DFT results

Crystal & Symmetry & System & observed & Functional & Remark & Result \\
\hline
SnN2 & Pa-3 & - & bulk modulus 219 GPa & r2SCAN meta-GGA & - & bulk modulus 211 GPa \\
hexagonal H3 Mg1 Na1 & P6$_3$/mmc & - & - & r2SCAN+rVV10 & - & density 1.35 g/cm³; energy above competing phases 85 meV/atom; cohesive energy 2.22 eV/atom \\
rhombohedral Ba5 F12 K2 & R$\bar{3}$m & - & - & r2SCAN+rVV10 & - & density 4.32 g/cm³; energy above competing phases 30 meV/atom; cohesive energy 5.17 eV/atom \\
Ta2TcB2 & Pmmn & (001) surface & - & r2SCAN meta-GGA & on (001), with the saddle 0.68 eV below the gas & barrier to splitting gaseous N2 in r2SCAN 0.00 eV \\
orthorhombic Cl4 I2 La1 Y1 & Amm2 & - & - & HSE06 hybrid DFT & - & calculated band gap 3.7 eV \\
orthorhombic Bi1 Cs1 Mo1 O6 & Pnma & - & - & r2SCAN+U & - & net moment 0.0 μB/atom \\
hexagonal Ag1 Pt1 & P$\bar{6}$m2 & - & - & r2SCAN meta-GGA & - & net moment 0.0 μB/atom \\
orthorhombic Ba3 S5 Sn1 & Pnma & - & - & HSE06 hybrid DFT & - & calculated band gap 3.1 eV \\
K6Li4O5 & P2221 & - & - & HSE06 hybrid DFT & - & volume 17 Å³/atom \\
monoclinic Ca1 Li1 Mg2 N4 Sc1 Sr1 & P2$_1$/m & - & - & r2SCAN meta-GGA & - & shear modulus 67 GPa; Young's modulus 164 GPa \\
triclinic Se3 Si2 Te4 Zr2 & P$\bar{1}$ & - & - & HSE06 hybrid DFT & - & calculated least direct gap 0.44 eV; calculated band gap with spin-orbit coupling 0.26 eV \\
orthorhombic As1 Sc2 Si1 & Cmcm & - & - & r2SCAN meta-GGA & - & bulk modulus 95 GPa \\
hexagonal Rh1 Te2 Tl1 & P6$_3$/mmc & without spin polarization & - & r2SCAN+rVV10 & - & energy of formation -0.4 eV/atom \\
(10$\bar{1}$)-oriented monoclinic Ca1 O4 Sr1 surface & C2 & - & - & r2SCAN meta-GGA & - & surface energy 0.5 J/m2 \\
hexagonal K1 Nb1 Te2 & P6$_3$/mmc & - & - & r2SCAN meta-GGA & - & bulk modulus 47 GPa \\
Ta2V3S8 & C2/m & - & - & r2SCAN meta-GGA & the magnetic order is undecided & largest atomic moment 1.94 μB; magnetisation 0.15 T; lead of parallel spins over the best other order -84 meV per magnetic atom \\